DFT results

Formula, Symmetry, System, observed, Functional, Remark, E_vac − E_VBM [eV]
tetragonal ordered Na0.5Li0.5Cl, "P4/mmm, #123", "(110)-oriented surface, 5.4 Å film", -, r2SCAN, -, 7.28
Al3B2P5, Imm2, "(100) surface, 5.4 Å film", -, PBE, -, 5.29
zinc-blende CdTe, F-43m, "(110) surface, 9.3 Å film", ionisation energy 5.78 eV ((110) face), PBE, -, 5.23
orthorhombic ordered Si0.5Sn0.5, "Pmma, #51", "(001)-oriented surface, 12.2 Å film, hydrogen-capped", -, r2SCAN, -, 4.58
rhombohedral AgGaSbCl, "R3m, #160", "(11-20)-oriented surface, 6.5 Å film", -, PBE, -, 5.30
SiO2, Pna21, "(010) surface, 10.7 Å film", SiO2 (amorphous): ionisation energy 9.4 eV, PBE, -, 8.05
Si3Ge, Imm2, "(010) surface, 6.4 Å film, hydrogen-capped", -, LDA, -, 4.76
monoclinic ordered Ga0.8Al0.2As, "Cm, #8", "(010)-oriented surface, 4.1 Å film", -, vdW-DF, -, 5.26
orthorhombic hafnium orthosilicate (HfSiO4), "Cmmm, #65", "(010)-oriented surface, 13.0 Å film", -, PBEsol, -, 7.25
orthorhombic In2AlSb2As, "Imm2, #44", "(010)-oriented surface, 6.6 Å film", -, PBEsol, -, 4.78
GaAl2P2N, Imm2, "(100) surface, 9.0 Å film", -, LDA, -, 5.40
trigonal ordered In0.25Ga0.25Al0.5P, "P3m1, #156", "(11-20)-oriented surface, 7.8 Å film", -, PBE, -, 5.54
B2CSe, R3m, "sheet, 2 layers", -, rev-vdW-DF2, doubtful, 4.07
trigonal ordered ZnSe0.5S0.5, "P3m1, #156", "(11-20)-oriented surface, 3.9 Å film", -, r2SCAN, -, 6.39
Pb2SSe, R-3m, "(11-20) surface, 8.6 Å film", -, PBE, -, 4.69
monoclinic ordered Mg0.6Zn0.4O, "C2/m, #12", "(100)-oriented surface, 13.1 Å film", -, PBE, -, 4.27
zinc-blende Sn0.5Ge0.5, -, "(110)-oriented surface, 4.3 Å film, hydrogen-capped", -, PBE, -, 5.01
tetragonal Ga2AlP2Sb, "I-4m2, #119", "(100)-oriented surface, 8.1 Å film", -, PBE, -, 4.73
rhombohedral yttrium orthoaluminate (YAlO3), "R-3c, #167", "(11-20)-oriented surface, 5.3 Å film", -, WC, -, 6.19
tetragonal bismuth oxyselenide (Bi2O2Se), "I4/mmm, #139", "(101)-oriented surface, 11.1 Å film", "Bi2O2Se (I4/mmm): ionisation energy 5.1 eV (n-type, valence band level)", HSE06@PBE, -, 5.14
monoclinic BiSb3S3Te3, "Cm, #8", "sheet, 1 layer", -, HSE06@PBE, doubtful, 5.96
orthorhombic germanium monoselenide, -, "sheet, 2 layers", "GeSe (orthorhombic (GeS-type, Pnma)): ionisation energy 5.47 eV (photoemission)", rev-vdW-DF2, -, 4.70
TiCrBr2Cl4, -, sheet, -, PBE, -, 5.07
CdHgBr4, -, sheet, -, PBE, -, 7.08